CrSc2H6 (Fm-3m), substitutional Mn impurity at the Cr site (MnCr), substitution level 1/4
functional: MS0
remark: doubtful
calculated largest energy gap near the Fermi level: 0.823 eV

M-YTaO4 (C2/c), Mo substituting for Ta, 12.5% Mo
functional: HSE06
calculated largest energy gap near the Fermi level: 2.340 eV
calculated gap between the highest occupied and lowest unoccupied levels: 2.252 eV
total spin moment per cell: 1 μB
maximum local spin moment: 0.551 μB
lab value: undoped YTaO4 (C2/c): band gap 5.0 eV (transmittance)

BaPbHf2O6 (Imm2), S substituting for O (site 1 of 3), 1 in 18
functional: HSE06
calculated largest energy gap near the Fermi level: 4.018 eV
calculated gap between the highest occupied and lowest unoccupied levels: 4.018 eV

Ni2CaP2O8 (R-3), substitutional Na impurity at the Ca site (NaCa), substitution level 1/4
functional: HSE06
calculated largest energy gap near the Fermi level: 5.305 eV
calculated gap between the highest occupied and lowest unoccupied levels: 0.000 eV
total spin moment per cell: 1 μB
maximum local spin moment: 1.775 μB

MoKCs2F6 (Fm-3m), neutral Cs self-interstitial (Cs_i), 30 atoms/cell
functional: HSE06
calculated largest energy gap near the Fermi level: 2.272 eV
calculated gap between the highest occupied and lowest unoccupied levels: 0.544 eV
total spin moment per cell: 8 μB
maximum local spin moment: 1.967 μB

beta-V2O5, substitutional Ir impurity at the vanadium site (Ir_V) (4-fold site), substitution level 1/8
functional: HSE06+D3(BJ)
calculated largest energy gap near the Fermi level: 1.451 eV
calculated gap between the highest occupied and lowest unoccupied levels: 1.451 eV
total spin moment per cell: 2 μB
maximum local spin moment: 0.831 μB
lab value: undoped V2O5 (Pmmn): band gap 2.17 eV

La4Cu4O4SSe3 (P4mm)
functional: HSE06
calculated largest energy gap near the Fermi level: 2.762 eV
calculated gap between the highest occupied and lowest unoccupied levels: 2.762 eV

Zn4Cd2MgO7 (Cm)
functional: r2SCAN
calculated largest energy gap near the Fermi level: 1.277 eV
calculated gap between the highest occupied and lowest unoccupied levels: 1.277 eV

SrHOCl (P63mc), substitutional Br impurity at the Cl site (BrCl), substitution level 1/8
functional: MGGAC
calculated largest energy gap near the Fermi level: 6.191 eV
calculated gap between the highest occupied and lowest unoccupied levels: 6.191 eV

In5As4Sb (Cm), neutral As vacancy (site 1 of 2), 30-atom cell
functional: HSE06
calculated largest energy gap near the Fermi level: 0.337 eV
calculated gap between the highest occupied and lowest unoccupied levels: 0.000 eV

rhombohedral PbCsF3
functional: BEEF-vdW
calculated largest energy gap near the Fermi level: 3.749 eV
calculated gap between the highest occupied and lowest unoccupied levels: 3.749 eV

hexagonal InYO3 (P63cm), substitutional C impurity at the O site (CO) (site 3 of 4), substitution level 1/18
functional: HSE06
calculated largest energy gap near the Fermi level: 2.169 eV
calculated gap between the highest occupied and lowest unoccupied levels: 2.169 eV
total spin moment per cell: 2 μB
maximum local spin moment: 1.176 μB
lab value: undoped InYO3 (P63cm): band gap 3.8 eV (powder, diffuse reflectance edge)

Hg2TeBr3 (P21/c)
functional: HSE06+D3(BJ)
calculated largest energy gap near the Fermi level: 2.728 eV
calculated gap between the highest occupied and lowest unoccupied levels: 2.728 eV
lab value: band gap 2.03 eV (optical absorption edge)

Na2TiF6 (P-31m), neutral Na interstitial, 27-atom cell
functional: DD-r²SCANH
calculated largest energy gap near the Fermi level: 7.679 eV
calculated gap between the highest occupied and lowest unoccupied levels: 1.123 eV
total spin moment per cell: 1 μB
maximum local spin moment: 0.270 μB

ScRbSe2O6 (P63mc)
functional: DD-RSH-CAM
calculated largest energy gap near the Fermi level: 8.183 eV
calculated gap between the highest occupied and lowest unoccupied levels: 8.183 eV
lab value: optical gap 4.9 eV (298 K, UV-vis diffuse reflectance)

VNbTa2O10 (Amm2), neutral vanadium self-interstitial, 28 atoms/cell
functional: PBEsol
remark: doubtful
calculated largest energy gap near the Fermi level: 1.934 eV